Relaxed structures from a DFT study of Be on Bi's site in Bi2Te3 (R-3m)

They can include metastable forms and reference structures, such as a clean host or a free molecule. Learned potentials proposed many of the starting structures, and made any amorphous part.

A periodic cell (BeBi19Te30, net moment 1 μB), relaxed in HSE06:
50
Lattice="-10.9873 3.8061 0 -2.1975 6.3435 -10.4599 -2.1975 -8.8809 -10.4599" pbc="T T T"
Bi -13.165 -0.013 -18.863
Bi -8.714 -0.002 -18.943
Te -10.958 -1.26 -17.155
Te -6.593 -1.316 -17.166
Te -13.172 2.543 -17.193
Te -13.173 -2.5 -14.261
Te -8.783 -2.497 -14.255
Te -4.386 -2.488 -14.281
Te -6.598 1.309 -14.256
Te -10.994 1.322 -14.222
Te -13.174 5.112 -14.231
Te -8.807 5.112 -14.229
Bi -13.166 0.013 -12.591
Bi -6.615 3.832 -12.557
Bi -10.991 -3.79 -12.523
Bi -6.587 -3.801 -12.543
Bi -8.739 -0.03 -12.476
Bi -4.415 0.012 -12.525
Bi -13.23 7.63 -12.543
Bi -11.08 3.791 -12.434
Te -2.197 -8.865 -10.457
Te -8.779 -5.066 -10.48
Te -4.398 -5.041 -10.493
Te -10.994 -1.263 -10.482
Te -6.588 -1.263 -10.531
Te -2.23 -1.25 -10.486
Te -4.401 2.522 -10.468
Te -6.595 6.351 -10.462
Te -8.787 2.541 -10.428
Te -10.99 6.344 -10.439
Bi -2.218 -6.348 -8.451
Bi -8.717 -2.513 -8.465
Bi -2.208 1.17 -8.456
Bi -11.053 1.284 -8.45
Bi -6.596 1.17 -8.438
Bi -4.377 5.024 -8.408
Bi -8.772 5.06 -8.396
Be -4.378 -2.573 -7.235
Te -6.44 -3.754 -6.823
Te -2.336 -3.771 -6.75
Te -4.398 -0.213 -6.742
Te -8.836 -0.034 -6.715
Te -6.582 3.719 -6.703
Te -2.198 3.747 -6.705
Te -10.998 3.759 -6.697
Te -2.205 -1.226 -3.782
Te -8.791 2.572 -3.789
Te -4.381 2.564 -3.793
Bi -6.601 1.272 -2.072
Bi -2.207 1.403 -1.979

A periodic cell (BeBi19Te30, net moment 1 μB), relaxed in HSE06:
50
Lattice="-10.9873 3.8061 0 -2.1975 6.3435 -10.4599 -2.1975 -8.8809 -10.4599" pbc="T T T"
Bi -8.797 -0.062 -18.912
Bi -13.167 0.021 -18.874
Te -11.009 -1.311 -17.181
Te -6.606 -1.33 -17.167
Te -13.142 2.516 -17.173
Te -4.351 -2.478 -14.253
Te -6.581 1.32 -14.25
Te -13.163 -2.502 -14.241
Te -8.749 -2.493 -14.232
Te -10.981 1.315 -14.184
Te -13.148 5.133 -14.184
Te -8.804 5.107 -14.209
Bi -10.985 -3.809 -12.548
Bi -6.584 -3.7 -12.488
Bi -8.734 0.003 -12.469
Bi -4.383 0.024 -12.533
Bi -13.139 0.064 -12.511
Bi -6.633 3.803 -12.509
Bi -13.199 7.605 -12.474
Bi -11.055 3.778 -12.401
Te -6.569 -1.314 -10.565
Te -2.211 -8.856 -10.474
Te -8.765 -5.06 -10.481
Te -10.97 -1.281 -10.468
Te -2.214 -1.237 -10.489
Te -4.417 2.52 -10.454
Te -6.601 6.331 -10.476
Te -10.997 6.36 -10.459
Te -8.78 2.509 -10.436
Te -4.397 -4.861 -10.279
Bi -8.696 -2.559 -8.492
Bi -11.078 1.246 -8.485
Bi -2.164 -6.397 -8.419
Bi -8.826 5.055 -8.427
Bi -4.386 5.061 -8.45
Bi -2.239 1.262 -8.331
Bi -6.571 1.281 -8.25
Be -4.404 -3.768 -8.137
Te -6.418 -3.826 -6.847
Te -2.415 -3.795 -6.825
Te -8.843 -0.051 -6.716
Te -11.017 3.746 -6.7
Te -6.628 3.792 -6.673
Te -2.193 3.807 -6.705
Te -4.402 0.255 -6.372
Te -4.366 2.474 -3.915
Te -2.189 -1.202 -3.771
Te -8.8 2.554 -3.784
Bi -6.611 1.231 -2.102
Bi -2.192 1.246 -2.129

A periodic cell (BeBi19Te30, charge +1), relaxed in DD-RSH-CAM:
50
Lattice="-10.9873 3.8061 0 -2.1975 6.3435 -10.4599 -2.1975 -8.8809 -10.4599" pbc="T T T"
Bi -8.789 -0.06 -18.912
Bi -13.12 0.056 -18.841
Te -11.002 -1.303 -17.144
Te -6.603 -1.336 -17.141
Te -13.133 2.529 -17.123
Te -13.154 -2.517 -14.276
Te -8.731 -2.475 -14.256
Te -4.347 -2.469 -14.284
Te -6.582 1.329 -14.3
Te -10.992 1.312 -14.229
Te -8.846 5.043 -14.214
Te -13.127 5.124 -14.213
Bi -10.964 -3.81 -12.571
Bi -4.372 0.05 -12.572
Bi -13.149 0.045 -12.522
Bi -8.767 0.031 -12.518
Bi -6.631 3.78 -12.498
Bi -13.201 7.597 -12.476
Bi -6.565 -3.553 -12.395
Bi -11.096 3.747 -12.403
Te -6.553 -1.296 -10.568
Te -2.222 -8.844 -10.499
Te -8.751 -5.059 -10.488
Te -10.969 -1.283 -10.477
Te -2.248 -1.253 -10.481
Te -4.425 2.5 -10.451
Te -6.602 6.323 -10.482
Te -8.763 2.483 -10.404
Te -11.004 6.349 -10.44
Te -4.387 -4.878 -10.279
Bi -8.711 -2.563 -8.485
Bi -11.096 1.25 -8.476
Bi -4.383 5.086 -8.46
Bi -2.159 -6.387 -8.408
Bi -8.823 5.077 -8.413
Bi -2.183 1.32 -8.329
Bi -6.641 1.379 -8.208
Be -4.397 -3.801 -8.123
Te -6.418 -3.823 -6.831
Te -2.415 -3.799 -6.787
Te -8.859 -0.05 -6.691
Te -11 3.744 -6.675
Te -2.166 3.833 -6.704
Te -6.645 3.838 -6.616
Te -4.415 0.347 -6.164
Te -4.38 2.26 -4.193
Te -2.17 -1.241 -3.786
Te -8.815 2.542 -3.818
Bi -6.645 1.164 -2.141
Bi -2.143 1.188 -2.138

A periodic cell (BeBi19Te30, charge -1), relaxed in DD-RSH-CAM:
50
Lattice="-10.9873 3.8061 0 -2.1975 6.3435 -10.4599 -2.1975 -8.8809 -10.4599" pbc="T T T"
Bi -13.192 -0.008 -18.86
Bi -8.745 0.009 -18.943
Te -13.21 2.539 -17.187
Te -10.98 -1.274 -17.137
Te -6.632 -1.319 -17.146
Te -13.176 -2.492 -14.288
Te -8.782 -2.481 -14.28
Te -4.383 -2.472 -14.311
Te -6.601 1.316 -14.276
Te -8.804 5.125 -14.255
Te -10.998 1.328 -14.229
Te -13.167 5.126 -14.223
Bi -13.18 0.021 -12.585
Bi -6.603 3.839 -12.562
Bi -10.992 -3.782 -12.535
Bi -6.583 -3.783 -12.542
Bi -8.756 -0.008 -12.482
Bi -4.416 0.013 -12.524
Bi -13.225 7.641 -12.532
Bi -11.056 3.799 -12.443
Te -2.213 -8.866 -10.454
Te -8.798 -5.063 -10.485
Te -4.426 -5.022 -10.499
Te -11.013 -1.262 -10.485
Te -6.598 -1.269 -10.534
Te -2.223 -1.239 -10.505
Te -4.423 2.522 -10.469
Te -6.611 6.349 -10.456
Te -8.796 2.536 -10.427
Te -11.001 6.349 -10.434
Bi -2.254 -6.342 -8.458
Bi -8.745 -2.522 -8.47
Bi -2.23 1.171 -8.451
Bi -6.625 1.165 -8.422
Bi -11.08 1.277 -8.446
Bi -4.407 5.026 -8.399
Bi -8.806 5.064 -8.391
Be -4.425 -2.6 -7.224
Te -6.485 -3.772 -6.785
Te -2.372 -3.786 -6.743
Te -4.431 -0.229 -6.72
Te -8.87 -0.05 -6.689
Te -11.034 3.747 -6.669
Te -6.619 3.707 -6.676
Te -2.226 3.732 -6.681
Te -2.195 -1.215 -3.799
Te -8.79 2.584 -3.814
Te -4.371 2.578 -3.82
Bi -6.595 1.276 -2.087
Bi -2.201 1.393 -1.994

A periodic cell (BeBi19Te30, net moment 1 μB), relaxed in DD-RSH-CAM:
50
Lattice="-10.9873 3.8061 0 -2.1975 6.3435 -10.4599 -2.1975 -8.8809 -10.4599" pbc="T T T"
Bi -13.169 -0.013 -18.854
Bi -8.722 -0.005 -18.934
Te -13.178 2.535 -17.169
Te -10.961 -1.263 -17.124
Te -6.6 -1.319 -17.135
Te -13.172 -2.5 -14.289
Te -8.777 -2.493 -14.287
Te -4.379 -2.484 -14.315
Te -6.596 1.314 -14.288
Te -8.81 5.114 -14.254
Te -10.983 1.324 -14.239
Te -13.165 5.114 -14.245
Bi -6.583 -3.8 -12.554
Bi -13.167 0.009 -12.597
Bi -6.608 3.833 -12.568
Bi -13.225 7.635 -12.553
Bi -10.989 -3.789 -12.534
Bi -8.743 -0.03 -12.492
Bi -4.414 0.009 -12.538
Bi -11.067 3.794 -12.443
Te -2.198 -8.866 -10.456
Te -8.78 -5.065 -10.48
Te -4.399 -5.023 -10.482
Te -10.995 -1.259 -10.485
Te -6.589 -1.264 -10.537
Te -2.228 -1.243 -10.49
Te -4.401 2.519 -10.471
Te -6.597 6.349 -10.461
Te -8.781 2.544 -10.429
Te -10.993 6.346 -10.436
Bi -8.722 -2.512 -8.458
Bi -2.22 -6.349 -8.443
Bi -6.6 1.171 -8.433
Bi -2.21 1.178 -8.443
Bi -11.054 1.284 -8.44
Bi -4.383 5.028 -8.399
Bi -8.776 5.063 -8.385
Be -4.381 -2.58 -7.222
Te -6.448 -3.765 -6.796
Te -2.336 -3.783 -6.717
Te -4.403 -0.227 -6.711
Te -8.841 -0.038 -6.686
Te -6.59 3.707 -6.677
Te -2.204 3.744 -6.673
Te -11.004 3.754 -6.666
Te -2.199 -1.214 -3.82
Te -8.781 2.578 -3.821
Te -4.373 2.568 -3.822
Bi -6.596 1.275 -2.08
Bi -2.203 1.398 -1.99

A periodic cell (BeBi19Te30, net moment 1 μB), relaxed in DD-RSH-CAM:
50
Lattice="-10.9873 3.8061 0 -2.1975 6.3435 -10.4599 -2.1975 -8.8809 -10.4599" pbc="T T T"
Bi -8.798 -0.063 -18.902
Bi -13.168 0.023 -18.863
Te -11.009 -1.313 -17.153
Te -6.608 -1.332 -17.138
Te -13.141 2.516 -17.144
Te -13.161 -2.499 -14.272
Te -8.742 -2.49 -14.258
Te -4.351 -2.479 -14.282
Te -6.58 1.322 -14.28
Te -10.977 1.319 -14.213
Te -13.144 5.134 -14.207
Te -8.806 5.111 -14.235
Bi -10.983 -3.808 -12.56
Bi -6.582 -3.71 -12.498
Bi -8.734 0.003 -12.48
Bi -4.383 0.022 -12.545
Bi -13.137 0.061 -12.523
Bi -6.632 3.801 -12.521
Bi -13.199 7.605 -12.485
Bi -11.05 3.779 -12.41
Te -6.564 -1.31 -10.563
Te -2.211 -8.855 -10.476
Te -8.766 -5.058 -10.48
Te -10.97 -1.28 -10.469
Te -2.219 -1.24 -10.49
Te -4.418 2.519 -10.454
Te -6.601 6.33 -10.477
Te -10.999 6.36 -10.457
Te -8.777 2.509 -10.433
Te -4.396 -4.852 -10.274
Bi -8.697 -2.555 -8.484
Bi -11.077 1.246 -8.474
Bi -2.165 -6.396 -8.408
Bi -8.827 5.056 -8.416
Bi -4.388 5.06 -8.438
Bi -2.244 1.255 -8.319
Bi -6.569 1.273 -8.239
Be -4.406 -3.759 -8.125
Te -6.423 -3.825 -6.822
Te -2.418 -3.791 -6.801
Te -8.848 -0.055 -6.685
Te -11.017 3.741 -6.67
Te -2.194 3.806 -6.678
Te -6.631 3.787 -6.645
Te -4.405 0.221 -6.355
Te -4.363 2.483 -3.944
Te -2.19 -1.196 -3.798
Te -8.799 2.559 -3.814
Bi -6.609 1.237 -2.111
Bi -2.193 1.255 -2.137
